Simulation summary

ordered Cd0.25Mg0.75O (P-4m2, no. 115); DFT-PBE; D_calc 3.893 g/cc; mean nearest-neighbor separation 2.025 Å; unit-cell parameter a 3.344 Å; cell parameter along the c axis 9.512 Å; avg. NN distance at the Mg site (4 neighbors) 2.001 Å
CdMnS2 (I-42d, no. 122); DFT-PBE; D_calc 4.117 g/cc; mean nearest-neighbor separation 2.433 Å; unit-cell parameter a 5.742 Å; cell parameter along the c axis 11.33 Å; avg. NN distance at the S site (4 neighbors) 2.478 Å
Mn2FePt9 (P4/mmm); DFT-PBE; D_calc 17.68 g/cc; mean nearest-neighbor separation 2.759 Å; unit-cell parameter a 3.918 Å; cell parameter along the c axis 11.75 Å; avg. NN distance at the Pt site (12 neighbors) 2.770 Å
NiO (I-4m2); DFT-PBE (remark: not the ground state); D_calc 5.624 g/cc; mean nearest-neighbor separation 1.940 Å; unit-cell parameter a 3.332 Å; cell parameter along the c axis 3.973 Å; avg. NN distance at the Ni site (4 neighbors) 1.940 Å; vs lab value: NiO (NaCl type, Fm-3m): density 6793 kg/m³
Hg2AsF (P-6m2, no. 187); DFT-PBE; D_calc 8.343 g/cc; mean nearest-neighbor separation 2.651 Å; unit-cell parameter a 4.591 Å; cell parameter along the c axis 5.398 Å; avg. NN distance at the F site (4 neighbors) 2.663 Å
zinc blende Si0.5Ge0.5; DFT-PBEsol; D_calc 3.940 g/cc; mean nearest-neighbor separation 2.398 Å; unit-cell parameter a 5.537 Å; d_min(Si–any atom) 2.398 Å
Y3Sc3AlN7 (R3m); DFT-PBE; D_calc 5.016 g/cc; mean nearest-neighbor separation 2.293 Å; unit-cell parameter a 3.286 Å; cell parameter along the c axis 55.93 Å; avg. NN distance at the Al site (6 neighbors) 2.202 Å
Mg14SiAs (Amm2, no. 38); DFT-PBE; D_calc 2.115 g/cc; mean nearest-neighbor separation 3.013 Å; unit-cell parameter a 10.04 Å; b-axis length 6.393 Å; cell parameter along the c axis 10.84 Å; avg. NN distance at the As site (12 neighbors) 3.091 Å
Y3AlN4 (R-3m, no. 166); DFT-PBE; D_calc 5.498 g/cc; mean nearest-neighbor separation 2.344 Å; unit-cell parameter a 3.359 Å; cell parameter along the c axis 32.44 Å; avg. NN distance at the Al site (6 neighbors) 2.237 Å
NaCaI3 (Pnma, no. 62); DFT-PBEsol; D_calc 3.834 g/cc; mean nearest-neighbor separation 3.068 Å; unit-cell parameter a 10.81 Å; b-axis length 4.501 Å; cell parameter along the c axis 15.81 Å; avg. NN distance at the Na site (8 neighbors) 3.611 Å
CdS (P63mc, no. 186); DFT-PBEsol; D_calc 4.835 g/cc; mean nearest-neighbor separation 2.526 Å; unit-cell parameter a 4.126 Å; cell parameter along the c axis 26.92 Å; avg. NN distance at the Cd site (4 neighbors) 2.526 Å; vs lab value: CdS (phase not stated): density 4.82 g/cm³ (single crystal, hexagonal, class 6mm)
Sr2HfPbO6 (Fm-3m, no. 225); DFT-r2SCAN; D_calc 7.547 g/cc; mean nearest-neighbor separation 2.230 Å; unit-cell parameter a 8.331 Å; avg. NN distance at the Pb site (6 neighbors) 2.125 Å
Lu2GaInO6 (P-6m2, no. 187); DFT (LDA); D_calc 8.376 g/cc; mean nearest-neighbor separation 2.033 Å; unit-cell parameter a 3.499 Å; cell parameter along the c axis 11.79 Å; avg. NN distance at the In site (5 neighbors) 2.061 Å
ZrGeO4 (P21212, no. 18); DFT-PBE; D_calc 5.664 g/cc; mean nearest-neighbor separation 1.937 Å; unit-cell parameter a 4.736 Å; b-axis length 5.080 Å; cell parameter along the c axis 5.553 Å; avg. NN distance at the Zr site (6 neighbors) 2.108 Å
NaAg4I5 (C2/m); DFT-PBE; D_calc 5.998 g/cc; mean nearest-neighbor separation 3.065 Å; unit-cell parameter a 14.58 Å; b-axis length 4.410 Å; cell parameter along the c axis 10.79 Å; ∠(a, c) of the conventional cell 119.6 °
ZrPbGeSiO8 (P2, no. 3); DFT-PBEsol; D_calc 6.843 g/cc; mean nearest-neighbor separation 1.886 Å; unit-cell parameter a 4.533 Å; b-axis length 5.610 Å; cell parameter along the c axis 5.031 Å; ∠(a, c) of the conventional cell 90.82 °
YSc2In2N5 (P1, no. 1); DFT-PBEsol; D_calc 6.429 g/cc; mean nearest-neighbor separation 2.251 Å; unit-cell parameter a 5.602 Å; b-axis length 6.588 Å; cell parameter along the c axis 7.341 Å
ordered W0.5Mo0.5N (P-6m2, no. 187); DFT-PBE; D_calc 12.55 g/cc; mean nearest-neighbor separation 2.164 Å; unit-cell parameter a 2.859 Å; cell parameter along the c axis 23.01 Å
Yb3SnO (Pm-3m, no. 221); DFT-PBEsol; D_calc 10.74 g/cc; mean nearest-neighbor separation 2.522 Å; unit-cell parameter a 4.658 Å; avg. NN distance at the Yb site (2 neighbors) 2.329 Å; vs lab value: a = 4.837 Å (diffraction)
LaBiLu2O6 (Pm, no. 6); DFT-PBE; D_calc 8.916 g/cc; mean nearest-neighbor separation 2.274 Å; unit-cell parameter a 5.996 Å; b-axis length 3.810 Å; cell parameter along the c axis 6.474 Å; ∠(a, c) of the conventional cell 91.59 °
AlN (P63/mmc, no. 194); DFT-PBEsol; D_calc 4.026 g/cc; mean nearest-neighbor separation 2.038 Å; unit-cell parameter a 2.836 Å; cell parameter along the c axis 4.856 Å; d_min(Al–any atom) 2.038 Å; vs lab value: AlN (wurtzite, P63mc): density 3.3 g/cm³ (298 K)
Sr2SbPO6 (Fm-3m); DFT-PBE; D_calc 5.539 g/cc; mean nearest-neighbor separation 2.016 Å; unit-cell parameter a 7.981 Å; avg. NN distance at the Sr site (12 neighbors) 2.832 Å
Na2ZnO2 (P21/c, no. 14); DFT-PBE; D_calc 3.491 g/cc; mean nearest-neighbor separation 2.110 Å; unit-cell parameter a 7.827 Å; b-axis length 6.042 Å; cell parameter along the c axis 5.788 Å; ∠(a, c) of the conventional cell 94.89 °
ZrAu2 (I4/mmm, no. 139); DFT-PBEsol; D_calc 14.72 g/cc; mean nearest-neighbor separation 2.883 Å; unit-cell parameter a 3.541 Å; cell parameter along the c axis 8.731 Å; avg. NN distance at the Au site (10 neighbors) 2.897 Å; vs lab value: a = 3.544, c = 8.732 Å (MoSi2 type)